HSEsol run on KMgSb (space group No. 129) finished: computed band gap = 1.9 eV
r²SCAN run on TlAgCd6O8 (space group Fm-3m) finished: computed band gap = 0.0 eV
r²SCAN run on Lu2ReRu9Sn5Ta3 (space group No. 119) finished: computed band gap = 0.0 eV
r2SCANh run on Ge2O6Re (space group No. 162) finished: computed band gap = 2.3 eV
HSE run on CLi4Mn4N2S (space group No. 30) finished: computed band gap = 0.3 eV
r2SCAN+U run on CaFe2O3 (space group No. 59) finished: computed band gap = 2.7 eV
r²SCAN run on Ba2Cu2Se3 (space group No. 44) finished: computed band gap = 1.2 eV
r2SCANh run on MgZnS2 (space group I-42d) finished: computed band gap = 4.0 eV
evGW0 run on arsenic tritelluride (space group No. 14) finished: computed band gap = 1.2 eV; vs measured: band gap 1.0 eV
r2SCAN+rVV10 run on Cu2GeNiP4 (space group No. 4) finished: computed band gap = 0.0 eV
HSE run on SrYMgZr2N5 (space group P3m1) finished: computed band gap = 1.3 eV
r²SCAN run on La3Sn (space group No. 82), spin polarization neglected finished: computed band gap = 0.0 eV
HSE run on Mg2O4Pb (space group No. 74) finished: computed band gap = 2.5 eV
r²SCAN run on Bi4O5S (space group No. 37) finished: computed band gap = 1.4 eV
r²SCAN run on Co2Cu3N3Sr2 (space group No. 7) finished: computed band gap = 0.0 eV
HSE run on silicon tetraiodide (space group No. 121) finished: computed band gap = 3.5 eV
r²SCAN run on nickel tellurite (space group No. 62) finished: computed band gap = 2.2 eV
DD-r2SCANH run on calcium carbide (space group No. 2) finished: computed band gap = 1.4 eV
r²SCAN run on TbCrMo5S8 (space group P1) (remark: 4f levels left out) finished: computed band gap = 0.4 eV
GGA-PBEsol run on L10 CuNi finished: computed band gap = 0.0 eV
HSE run on CuF7Hg (space group No. 2) finished: computed band gap = 1.7 eV
r²SCAN run on CoNi5 (space group No. 189) finished: computed band gap = 0.0 eV
HSE run on copper molybdate-III finished: computed band gap = 3.3 eV
G0W0 with spin-orbit coupling run on ordered Sb2Se1.5S1.5 (space group No. 11) finished: computed band gap = 1.5 eV; vs measured: Sb2Se1.5S1.5 (alloy, Pnma): band gap 1.33 eV (nanostructure, optical absorption)
r2SCAN+rVV10 run on Na4AlNH4 (space group P3m1) finished: computed band gap = 3.9 eV
r2SCAN+rVV10 run on Mo2Sb2Te (space group No. 116) finished: computed band gap = 0.0 eV
r²SCAN run on Ir4Ge3 (space group Cmcm) finished: computed band gap = 0.0 eV
HSE run on FeO6RuSr2 (space group No. 12) finished: computed band gap = 2.3 eV
r²SCAN run on WMoN4 (space group Pm-3n), no spin finished: computed band gap = 0.7 eV
r2SCAN+rVV10 run on Fe2ZrS7 (space group Pmn21) finished: computed band gap = 0.1 eV
r2SCANh run on lead(II) phosphate (space group No. 143) finished: computed band gap = 4.5 eV
r²SCAN run on GdO6Sc3 (space group No. 14) finished: computed band gap = 4.0 eV